Simulation summary

When AlWO4 [Cmmm] is calculated with r2SCAN, the volume is 10 Å³/atom. Measurements on AlWO4 (C2/m) find a volume of 9.78 Å³/atom (diffraction). When NbTiSn2Se8 [C2/m] is calculated with PBEsol, the volume is 25 Å³/atom. We ran r2SCAN on VHfO4 [I41md] (uniaxial strain ε = +1.5% along [100]) and found that its volume is 11 Å³/atom. We ran LDA on NiCo3Ta2Si4 [P-4m2] (remark: doubtful) and found that its volume is 12 Å³/atom. We ran r2SCAN on LiZrPdAl [P-43m] and found that its volume is 16 Å³/atom. We ran r2SCAN on In3S4 [Fd-3m] (uniaxial strain ε = -0.5% along [001]) and found that its volume is 24 Å³/atom. In experiments on unstrained In3S4 (Fd-3m), the volume is 22.02 Å³/atom (diffraction). When HgPt2Sc [P4/mmm] is calculated with PBEsol, the volume is 17 Å³/atom. We ran LDA on F [Cmce] and found that its volume is 11 Å³/atom. We ran PBEsol on CuAg2S2 [P21/c] (at 4 GPa) and found that its volume is 16 Å³/atom. When SnPtSr [P213] is calculated with r2SCAN+rVV10, the volume is 28 Å³/atom. Experiment gives SnPtSr (Pnma) a volume of 23.97 Å³/atom (diffraction). When ScCdGa [P-6m2] is calculated with LDA, the volume is 18 Å³/atom. We ran PBEsol on AuSnP [C2] and found that its volume is 22 Å³/atom.